Computed values

* RhLaGe3 (I4mm): r²SCAN energy of formation -0.81 eV/atom
* alpha-titanium aluminum carbide 312, Mo on the Ti site (3-fold site), doped with 16.7% molybdenum: PBEsol lattice constant a 3.040 Å, lattice constant c 18.44 Å, mean distance from the doped site to its 3 nearest neighbours 2.089 Å, change in volume per atom -1.177 %
* Mo3S4Se2, sheet: LDA (remark: doubtful) electron affinity 4.13 eV
* SrCrO4 (P21/c), (001) surface, 6.9 Å film: PBEsol (remark: doubtful) mean distance to the nearest neighbour 1.786 Å, distance between the film's outermost nuclei 6.493 Å, shortest distance between two atoms 1.612 Å
* baddeleyite-type hafnium oxide, (010) surface, 7.7 Å thick: PBE theoretical band gap 1.94 eV; vs observed: bulk HfO2 (monoclinic, P21/c): band gap = 5.8 eV
* MoSeTe (P-3m1), nanosheet, 1-layer-thick film: HSE06@PBE (remark: doubtful) ionization energy 4.88 eV
* Sr2CN2Cl2 (C2/m): HSE06@PBE theoretical band gap 5.52 eV
* 4H-zinc sulfide, (11-20) surface, 7.6 Å thick: LDA ionization energy 6.21 eV; vs observed: ZnS (phase not stated): ionisation energy = 7.5 eV (photothreshold)
* hafnium germanate (HfGeO4) (Cmmm), (100) surface, 6.5 Å thick: PBE ionization energy 8.05 eV
* NbIrGe (Pnma), (010) surface, 3.9 Å film: revPBE work function 4.48 eV
* Nb2SeS3Br4 (Cm): HSE06@PBE theoretical band gap 2.03 eV
* Sc5Ga3O12 (R3): PBE mean electron mass 0.58 m_e
* Sc6YN7 (R-3m), O on the N site (site 4 of 4), doped with 14.3% oxygen: optB88-vdW density of states within about 0.4 eV of the Fermi level 0.143 states/eV per atom
* Pt2Ta2S5ClSe2 (Cm), close dopant pair: PBE+D3(BJ) (remark: doubtful: the cells may differ in a second way, such as a distortion that only some of them made, so their differences needn't come from the stated change) density of states within about 0.4 eV of the Fermi level 0.379 states/eV per atom
* NbZrSr2O6 (Fm-3m): PBEsol density of states within about 0.4 eV of the Fermi level 0.204 states/eV per atom
* MgCdZnO3 (P3m1), neutral Cd-on-Zn antisite, 24-atom cell: PBEsol mean outward shift of the defect site's first shell of neighbours 0.098 Å, largest shift of a host atom 0.110 Å
* GeSiO4 (Pmn2_1), (010) surface, 8.7 Å thick: PET-OMat-S (machine-learned potential) surface energy 0.68 J/m2
* Ga4TeSeS2 (P3m1), neutral vacancy on the Se sublattice, 32-atom supercell: PBE+D3(BJ) theoretical gap between filled and empty levels 0.000 eV
* ilmenite-type magnesium titanate, Li on the Mg site, 1 out of 8: r²SCAN net spin moment of the cell 1 μB, largest spin moment on one atom 0.084 μB
* TiNb3Mo2C3 (P3m1), N substituting for C (next to 3 Mo and 3 Nb), 16.7% N: r²SCAN density of states within about 0.4 eV of the Fermi level 0.507 states/eV per atom
* β-silicon nitride, neutral Li interstitial, 28-atom supercell: SCAN (remark: doubtful) net spin moment of the cell 0.000 μB, largest spin moment on one atom 0.000 μB
* baddeleyite-type TiO2 (P21/c), (001) surface, 10.0 Å film: PBE ionization energy 7.62 eV; vs observed: TiO2 (P42/mnm): ionisation energy = 7.57 eV (single crystal, (001) face, UPS work function plus XPS valence-band edge)
* CaSrSi (Pnma), (010) surface, 7.3 Å thick: PBEsol mean distance to the nearest neighbour 2.948 Å, distance between the film's outermost nuclei 5.893 Å, shortest distance between two atoms 2.848 Å
* Co3Fe (Pmmm): EAM (force field) volume 11.2 Å³/atom
* α-germanium selenide (Pnma), nanosheet, 3-layer-thick film: PBE theoretical band gap 0.90 eV; vs observed: GeSe (Pnma): band gap = 1.26 eV (nanostructure, 4 layers, diffuse reflectance)
* orthorhombic zinc monoantimonide (Pbca), (010) surface, 11.5 Å thick: PBE0@PBE ionization energy 5.01 eV
* chalcopyrite MgSiN2 (I-42d), (110) surface, 4.9 Å film: HSE06@PBE ionization energy 5.93 eV
* Mo3WSeTe7 (Pm): PBE+D3(BJ) lattice constant a 6.234 Å, lattice constant b 3.440 Å, lattice constant c 13.24 Å, density 8.450 g/cm³, mean distance to the nearest neighbour 2.702 Å, β of the conventional cell 92.66 °
* ZrNb (P21/m): PBEsol density of states within about 0.2 eV of the Fermi level 1.454 states/eV per atom
* AlGaS3 (R3c): r2SCAN+D4 energy of formation -1.01 eV/atom
* cubic magnesium germanide, (111) surface, 14.7 Å thick: PBEsol electron affinity 2.93 eV
* Sn3SeTe2 (P-3m1), (11-20) surface, 6.7 Å thick: PET-OMAD-S (machine-learned potential) surface energy 0.53 J/m2